DFT results

Within PBE+D3, NaCl-type YbS is found to have a calculated band gap E_g of 0.00 eV. Experimentally, it has a band gap of 1.3 eV.
GaBr3 (space group P21/c) was studied in r²SCAN+rVV10, where its formation energy equals -0.91 eV per atom. Experiment gives GaBr3 (phase not stated) a formation enthalpy of -92.4 kcal/mol (298 K).
rock-salt CaS was studied in hybrid DFT (HSE06), where its high-frequency dielectric constant ε_∞ equals 4.44.
scheelite-type MoCaO4 (at the r2SCAN geometry) was studied in DD-RSH-CAM with spin-orbit coupling, where its calculated band gap E_g equals 6.42 eV. Experimentally, it has a band gap of 4.5 eV (tetragonal scheelite, single crystal, optical absorption).
Sr(NO3)2 (space group Pa-3) was studied in HSEsol, where its a equals 7.717 Å. When it is measured, a = 7.826 Å (cubic).
Within r²SCAN0, TbInO3 (space group P63cm) (remark: 4f levels left out) is found to have a calculated band gap E_g of 4.65 eV.
Within revPBE, Au2Ti (space group I4/mmm, tetragonal) is found to have a m_spin(Ti) of 0.52 μB.
Within HSEsol, 2H-MoSe2 is found to have a mean atomic volume of 20.3 A^3/atom.
Pb2KCl5 (space group P2_1/c, monoclinic) was studied in optB88-vdW (remark: it relaxed far from the starting structure), where its calculated minimum direct energy gap equals 3.72 eV. When it is measured, the band gap is 4.79 eV (monoclinic).
defect chalcopyrite In2CdTe4 (space group I-4, tetragonal) was studied in SCAN, where its calculated band gap E_g equals 1.16 eV. Experimentally, In2CdTe4 (I-4) has a band gap of 1.26 eV.
Within r²SCAN-L, β-RuP4 (space group P-1, triclinic) is found to have an a of 4.752 Å, a lattice parameter b of 7.191 Å, a c of 7.573 Å, an interaxial angle alpha of 111.05 degrees, a crystallographic angle β of 90.38 degrees and an angle between the a and b axes of 100.52 degrees. In the lab, it shows a = 4.713 Å (diffraction, on the paper's own axes).
Within r²SCAN-L, nickelphosphide (Ni3P) is found to have a mean atomic volume of 10.9 A^3/atom. Experimentally, it has a volume of 10.98 Å³/atom (diffraction).